First-principles data

r2SCAN, at 300 K with vibrations predicts that YAl2 in Fd-3m has an equilibrium volume at room temperature (r2SCAN + phonons) of 20.43 Å3/atom.
r2SCAN, at 300 K with vibrations predicts that cubic TiFeSb in F-43m has an equilibrium volume at room temperature (r2SCAN + phonons) of 18.17 Å3/atom.
r2SCAN, at 300 K with vibrations predicts that cubic BaInO3 in Pm-3m has an equilibrium volume at room temperature (r2SCAN + phonons) of 15.42 Å3/atom.
r2SCAN, at 300 K with vibrations predicts that monoclinic V3Te4 in C2/m has an equilibrium volume at room temperature (r2SCAN + phonons) of 24.91 Å3/atom. As measured, it has a volume of 22.29 Å³/atom (diffraction).
r2SCAN+rVV10, at 300 K with vibrations predicts that cubic LiSn4Se8 in F-43m has an equilibrium volume at room temperature (r2SCAN + phonons) of 26.04 Å3/atom.
r2SCAN, at 300 K with vibrations predicts that monoclinic Y2Al2Sn3 in C2/m has an equilibrium volume at room temperature (r2SCAN + phonons) of 25.22 Å3/atom.
r2SCAN, at 300 K with vibrations gives cubic Ti2MoCu in Fm-3m an equilibrium volume at room temperature (r2SCAN + phonons) of 15.00 Å3/atom.